With MACE-MPA-0 (machine-learned potential), we obtain for Sr2TiZrS6 (space group P4/mmm) a formation energy of -1.57 eV per atom.

With PBE0@PBE, we obtain for HfIn₈SiO₁₆ (space group P1̄, No. 2) (at 6 GPa) a theoretical band gap of 3.78 eV.

Calculations on chalcopyrite CuInS2 (space group I-42d) (+1% biaxial strain in the (001) plane) with PBE yield an energy relative to the unstrained cell of 0.761 meV/atom and a mean in-plane stress, positive in tension of 0.665 GPa.

Calculations on InCoNi (space group P6₃/mmc, No. 194) (at 16 GPa) with PBE (remark: doubtful) yield a magnetic moment of 0.07 μB per atom.

With PBEsol, we obtain for ordered Mg₀.₂Cd₀.₈O (space group I4̄, No. 82) (remark: doubtful: the gap is so narrow that the bands may be inverted) a hole mass (harmonic mean over directions) of 0.187 m_e.

With optB88-vdW, we obtain for Ga₃AlSc₂Sb₆ (space group Cm, No. 8) (at 1.5 GPa) a density of states within about 0.4 eV of the Fermi level of 0.469 states/eV per atom.

With PBE, we obtain for AuNaCl₂ (space group P3m1, No. 156) (remark: doubtful) a hole mass (harmonic mean over directions) of 0.302 m_e.

With PBEsol, we obtain for a sheet of MnCrO4 (remark: doubtful) a largest spin moment on one atom of 2.821 μB.

Calculations on Ti₂ZrBa₃O₉ (space group Pmm2, No. 25) with PBE (remark: doubtful) yield a hole mass (harmonic mean over directions) of 1.373 m_e.

Calculations on GeSiN₂O (space group Cm, No. 8) (+2.4% uniaxial strain along [001], other dimensions held) with GLLB-SC yield a theoretical band gap of 5.61 eV.

Calculations on Ni₃PtSi₄ (space group Pmc2₁, No. 26) (-3% biaxial strain in the (001) plane) with PBE yield a density of states within about 0.4 eV of the Fermi level of 0.283 states/eV per atom and a mean in-plane stress, positive in tension of -8.946 GPa.

Calculations on CuMgCaS₃ (space group P6̄2m, No. 189) with r2SCAN yield a theoretical band gap of 0.00 eV.

With PBEsol, we obtain for CuPt₂ (space group I4/mmm, No. 139) (remark: doubtful: it includes the strain energy of another functional's geometry) a formation energy of -0.07 eV per atom.

With PBEsol, we obtain for In₆NP₃Sb₂ (space group P3m1, No. 156) a density of states within about 0.4 eV of the Fermi level of 0.092 states/eV per atom.

Calculations on In3B3P4As2 (space group Cm) with PBEsol (remark: doubtful: the gap is so narrow that the bands may be crossed or inverted) yield a theoretical smallest direct gap of 0.107 eV.

Calculations on Al₆Ta₃Hf₃C₁₀ (space group P3̄m1, No. 164) with SevenNet-l3i5 (machine-learned potential) (remark: without LO-TO splitting) yield a highest zone-center phonon of 830 cm⁻¹.

With PET-MAD-S 1.6+D3(BJ) (machine-learned potential), we obtain for lead(IV) sulfide (space group P4₂/nmc, No. 137) a volume of 26.4 Å³ per atom.

Calculations on Ru₂WNbO₈ (space group P2/m, No. 10) (-0.8% biaxial strain in the (100) plane) with PBE yield a density of states within about 0.4 eV of the Fermi level of 0.561 states/eV per atom, an energy relative to the unstrained cell of 0.534 meV/atom and a mean in-plane stress, positive in tension of -1.358 GPa.

Calculations on Ga₂AlScO₆ (space group R3, No. 146) with SevenNet-l3i5 (machine-learned potential) yield a volume of 10.2 Å³ per atom.

Calculations on B2 AgMg (space group Pm3̄m, No. 221) with SevenNet-0 (machine-learned potential) yield a volume of 18.6 Å³ per atom. In experiments on it, the volume is 17.64 Å³/atom (diffraction).

Calculations on Ru2Ni (space group P4/nmm) with MACE-MPA-0 (machine-learned potential) yield a shear modulus (Hill average) of 149.0 GPa, a Young's modulus (Hill average) of 378.2 GPa, a Poisson's ratio (Hill average) of 0.269, a longitudinal speed of sound in a polycrystal of 6.534 km/s, a transverse speed of sound in a polycrystal of 3.674 km/s and an elastic Debye temperature of 516.6 K.

With PBEsol, we obtain for lithium selenate (space group Cmcm, No. 63) (on the lattice of Li2SO4) a static dielectric constant of 10.3.

Calculations on NiAs-type molybdenum mononitride (-2% uniaxial strain along [1-100]) with PBE yield a lattice constant a of 2.819 Å, a lattice constant c of 5.704 Å, a density of 9.184 g/cm³, a mean distance to the nearest neighbour of 2.168 Å, a shortest distance from Mo to its first shell of neighbours of 2.168 Å and a longest distance from Mo to its first shell of neighbours of 2.174 Å. Measurements on unstrained MoN (hexagonal) find a density of 9.18 g/cm³ (theoretical density).

Calculations on ε-FeSi (space group P213) with PBE yield a theoretical band gap of 0.16 eV. Experiment gives FeSi (P213) a band gap of 0.06 eV (B20 cubic chiral, single crystal, electrical resistivity).

Calculations on ZnHgSSe (space group R3m) with PET-OMat-S (machine-learned potential) yield a shear modulus (Hill average) of 21.68 GPa, a Young's modulus (Hill average) of 57.13 GPa, an elastic constant C11 of 84.86 GPa, an elastic constant C12 of 36.76 GPa, an elastic constant C13 of 32.20 GPa and an elastic constant C33 of 97.64 GPa.

Calculations on a nanosheet of ordered GaSe₀.₅S₀.₅ with PET-MAD-S 1.6 (machine-learned potential) yield a lowest optical phonon at the zone centre (negative if imaginary) of 62.27 cm⁻¹.

With r2SCAN+rVV10, we obtain for nickeline (nickel arsenide) a density of states within about 0.2 eV of the Fermi level of 0.485 states/eV per atom and a mean Fermi velocity of 6.046 10⁵ m/s.

Calculations on FeCo (space group P6̄m2, No. 187) (-1.5% biaxial strain in the (0001) plane) with WC yield a density of states within about 0.2 eV of the Fermi level of 1.593 states/eV per atom, a mean Fermi velocity of 2.321 10⁵ m/s, a spin polarisation near the Fermi level of -37.77 % and a largest spin moment on one atom of 2.147 μB. Experimentally, unstrained FeCo (ordered CsCl type, Pm-3m) has an ordered moment of 3.05 μB (for Fe, approximate).

With r2SCAN+D3(BJ), we obtain for ZnSiN2 (space group P-6m2) a lowest optical phonon at the zone centre (negative if imaginary) of -474.5 cm⁻¹.

With PBEsol, we obtain for Co₃Ti₃Ge₂Si (space group P6̄, No. 174) (at 8 GPa) a lattice constant a of 5.950 Å, a lattice constant c of 3.681 Å, a density of 7.264 g/cm³, a mean distance to the nearest neighbour of 2.367 Å, a shortest distance from Ge to its first shell of neighbours of 2.329 Å and a longest distance from Ge to its first shell of neighbours of 2.594 Å.

With LDA, we obtain for zinc-blende BeS (space group F-43m) (+0.75% uniaxial strain along [001]) a volume of 13.8 Å³ per atom.

With Stillinger-Weber (force field), we obtain for Hg4SSeTe2 (space group P3m1) an elastic constant C44 of 15.25 GPa, a Poisson's ratio (Hill average) of 0.350, a longitudinal speed of sound in a polycrystal of 2.947 km/s, a transverse speed of sound in a polycrystal of 1.416 km/s and an elastic Debye temperature of 152.7 K.